Calculated properties

Calculations on LaNbO4 (space group P4/nbm) with MVS yield a theoretical band gap of 4.42 eV. Experimentally, LaNbO4 (C2/c) has an optical gap of 4.35 eV (from a fit that allows for excitons, at an unstated temperature, by diffuse reflectance, on a powder).
Calculations on AuCa2 (space group Cmce) with HSE06 yield a volume of 34.6 Å³/atom.
Calculations on Cu4HfLi (space group F-43m) with BLYP yield a formation energy of -0.14 eV/atom.
Calculations on NbSi2Ti3 (space group Cmmm) with SevenNet-l3i5 (machine-learned potential) yield a lowest optical phonon at the zone centre (negative if imaginary) of 133.1 cm⁻¹.
Calculations on Ag3BiSe4 (space group P-43m) with PBEsol yield a density of states within about 0.2 eV of the Fermi level of 0.614 states/eV per atom, a shear modulus (Hill average) of 8.22 GPa, a Young's modulus (Hill average) of 23.48 GPa, an elastic constant C11 of 60.66 GPa, an elastic constant C12 of 51.72 GPa and an elastic constant C44 of 12.35 GPa.
With PBEsol, we obtain for CaNNbO2 (space group I4cm) a bulk modulus of 151 GPa.
With PBEsol, we obtain for B4Nb3 (space group Immm) (under biaxial strain of -0.8% in the (100) plane) (remark: without LO-TO splitting) a highest zone-center phonon of 784 cm-1.
With rev-vdW-DF2, we obtain for IrMg4PtSi2 (space group P-6m2) a volume of 16.8 Å³/atom.
With HSE06, we obtain for CuO4Pb2 (space group I4/mmm) a formation energy of -0.46 eV/atom.
With PBEsol, we obtain for BaGa2SSeTe2 (space group Ama2) a theoretical band gap of 1.09 eV.
Calculations on SbTiY (space group P4/nmm) with PBEsol (remark: without LO-TO splitting) yield a highest zone-center phonon of 255 cm-1.
Calculations on Hg4SSe2Te (space group R3m) with HISS+SOC yield a volume of 29.0 Å³/atom.
With HSE06, we obtain for AgLa2Rh2 (space group P2/m) a density of states within about 0.2 eV of the Fermi level of 0.446 states/eV per atom, a shear modulus (Hill average) of 20.34 GPa, a Young's modulus (Hill average) of 56.02 GPa, a Poisson's ratio (Hill average) of 0.377, a longitudinal speed of sound in a polycrystal of 3.531 km/s and a transverse speed of sound in a polycrystal of 1.568 km/s.
With HSE06, we obtain for FrLi3S2 (space group P-3m1) (-2% biaxial strain in the (10-10) plane) a theoretical smallest direct gap of 3.705 eV.
With PBEsol+DMFT, we obtain for Ba2CoCu2Ir3 (space group Pm) a largest lasting moment of a d shell in the paramagnet of 1.298 μB, a largest instantaneous moment of a d shell of 1.738 μB and a mass enhancement of the quasiparticles of 2.808.
With r2SCAN, we obtain for CuSbSn2 (space group R3m) a formation energy of 0.17 eV/atom.